Computed values

B3LYP predicts that Heusler Co$_{2}$TiSn (Fm$\bar{3}$m) has a formation energy of -0.32 eV/atom. As measured, it has a formation enthalpy of -154 kJ/mol (powder, 298 K, high-temperature direct synthesis calorimetry).
BLYP gives scheelite-type CaMoO$_{4}$ a highest phonon at Γ with LO-TO splitting of 867 cm⁻¹.
BEEF-vdW predicts that WCl6 (R-3) has a calculated band gap of 1.78 eV.
r2SCAN+D4 gives cadmoselite (CdSe) a highest phonon at Γ with LO-TO splitting of 206 cm⁻¹. In the lab, CdSe (P63mc) shows a zone-centre LO phonon of 209 cm⁻¹ (wurtzite, E1).
rVV10 predicts that stannite Cu2CdSnSe4 (I-42m) has a volume of 25.8 Å³/atom. Measurements on it find a volume of 24.26 Å³/atom (diffraction).
r2SCAN+D3 predicts that FeB-type YNi has a volume of 19.7 Å³/atom. When it is measured, the volume is 20.34 Å³/atom (diffraction).
revTPSS gives cubic TlI a formation energy of -0.61 eV/atom. Experimentally, TlI (Cmcm) has a formation enthalpy of -29.6 kcal/mol (single crystal, 298 K).
r2SCAN+D3 gives A15 Cr$_{3}$Ir a spin moment of Cr of 1.95 μB.